Within AM05, Mg2TaN3 [C2/m, #12] is found to have a hole effective mass (harmonic mean over directions) of 0.501 m_0.
ScPdSn [P63mc, #186] was studied in DFT-PBEsol, where its mean atomic volume equals 19 Å3/atom.
Within CHGNet 0.3.0 (machine-learned potential), wolframite InNbO4 (P = 4 GPa) is found to have a mean atomic volume of 12 Å3/atom. Measurements on InNbO4 (P2/c) at ambient pressure find a volume of 11.96 Å³/atom (diffraction).
Within DFT-r2SCAN, Ag2LaYSe4 [P2/m, #10] is found to have a calculated Eg^dir of 2.199 eV.
NbW3Al4 [Pm, #6] (same cell size and shape as Ti3NbAl4) was studied in DFT-PBEsol, where its near-Fermi-level density of states (DOS, window half-width ≈ 0.2 eV) equals 0.540 states/eV per atom.
InAl2As3 [Imm2, #44] (P = 2 GPa) was studied in PET-OMat-S+D3(BJ) (machine-learned potential), where its mean atomic volume equals 24 Å3/atom.
Sb4O7 [P-1, #2] (same cell size and shape as Bi4O7) was studied in DFT-r2SCAN (remark: without LO-TO splitting), where its highest optical phonon frequency at Γ equals 753 cm⁻¹.
SrCa2LaIr [P4/mmm, #123] was studied in DFT-PBEsol, where its in-plane ρλ product equals 23.52 10⁻¹⁶ Ω m², its product of resistivity and electron mean free path along the c direction equals 21.72 10⁻¹⁶ Ω m², its isotropic Poisson ratio (VRH) equals 0.276, its polycrystalline longitudinal sound velocity equals 3.673 km s⁻¹, its vt (polycrystal) equals 2.043 km s⁻¹ and its θD from the mean sound velocity equals 206.0 K.